Simulation summary

EuB₂O₃F₂ [P31m, No. 157] by r2SCAN+U, with Eu²⁺ and U = 5 eV -> lowest empty 4f level in r2SCAN+U 13.8 eV, highest filled 4f level in r2SCAN+U 2.7 eV
Rh2FeGa [I4/mmm] by DFT (r2SCAN) -> computed electronic band gap 0.00 eV
Cs2ZrTe3 [C2/m] by DFT (PBE) -> crystal density 3.96 g/cc, E_hull (compound itself excluded from the hull) 44 meV per atom, E_coh per atom 3.51 eV atom⁻¹
InMgKSb₂ [Cmme, No. 67] by r2SCAN+rVV10 -> cell volume per atom 32.4 Å³/atom
LaBC₅ [I4₁md, No. 109] by DFT (r2SCAN) -> magnetic moment per atom 0.00 μ_B/atom
FeVMoO7 [P-1] by PBE+U -> magnetic moment per atom 0.00 μ_B/atom
EuKCs₂F₆ [Fm3̄m, No. 225] by DFT (r2SCAN) -> cell volume per atom 21.6 Å³/atom
Mn5O8 [R-3m] by r2SCAN+U -> cell volume per atom 10.9 Å³/atom [expt.: Mn5O8 (C2/m): volume 10.42 Å³/atom (diffraction)]
Co₂SmGe₂ [I4/mmm, No. 139] by DFT (PBE) -> crystal density 8.42 g/cc, total density of states (TDOS) at EF 0.65 per eV per atom
FeSr₃SbO₇ [I4mm, No. 107] by r2SCAN+U -> maximum magnetic moment on an individual atom 3.86 μ_B, saturation magnetic polarisation Js 0.00 T, energy gain of the FM state over the most stable alternative spin configuration -198 meV per magnetic atom
AuCsS₃ [C2/c, No. 15] by r2SCAN+rVV10 -> magnetic moment per atom 0.00 μ_B/atom
NH₄FeF₄ [I4̄c2, No. 120] by r2SCAN+rVV10 -> maximum magnetic moment on an individual atom 3.96 μ_B, saturation magnetic polarisation Js 0.00 T, energy gain of the FM state over the most stable alternative spin configuration -132 meV per magnetic atom
Fe₃CoO₆ [R3̄, No. 148] by DFT (r2SCAN) -> crystal density 5.56 g/cc, E_hull (compound itself excluded from the hull) 31 meV per atom, E_coh per atom 5.14 eV atom⁻¹
Ga₃Au [P4/nmm, No. 129] by DFT (r2SCAN) -> cell volume per atom 19.1 Å³/atom
black orthorhombic PbCsI₃ by DFT (r2SCAN) -> cell volume per atom 48.8 Å³/atom [expt.: volume 44.51 Å³/atom (295 K, diffraction)]
Ni₅PbGeBi [I4mm, No. 107] by r2SCAN+rVV10 -> crystal density 10.03 g/cc, E_hull (compound itself excluded from the hull) 75 meV per atom, E_coh per atom 4.34 eV atom⁻¹, total density of states (TDOS) at EF 0.56 per eV per atom
IrThBr [P4/nmm, No. 129] by r2SCAN+rVV10 -> computed electronic band gap 0.00 eV
Pd2TeCl2 [Imm2] by optB86b-vdW -> magnetic moment per atom 0.00 μ_B/atom
SnPtTe [P2₁3, No. 198] by DFT (r2SCAN) -> bulk modulus B0 106 GPa
LiIr3 [P63/mmc] by DFT (r2SCAN) -> bulk modulus B0 254 GPa
Al₃LiP₂S₂ [F4̄3m, No. 216] by DFT (r2SCAN) -> E_coh per atom 4.09 eV atom⁻¹
Mn₂SrO₄ [P1̄, No. 2] by r2SCAN+U+rVV10 -> maximum magnetic moment on an individual atom 3.30 μ_B, saturation magnetic polarisation Js 0.00 T, energy gain of the FM state over the most stable alternative spin configuration -54 meV per magnetic atom
CuLaCa₂ [Pnma, No. 62] by DFT (PBE) -> crystal density 3.64 g/cc, E_hull (compound itself excluded from the hull) 52 meV per atom, E_coh per atom 2.93 eV atom⁻¹, total density of states (TDOS) at EF 1.18 per eV per atom
LuAl3(BO3)4 [R32] by DFT (r2SCAN) -> crystal density 4.58 g/cc, E_hull (compound itself excluded from the hull) -13 meV per atom, E_coh per atom 6.77 eV atom⁻¹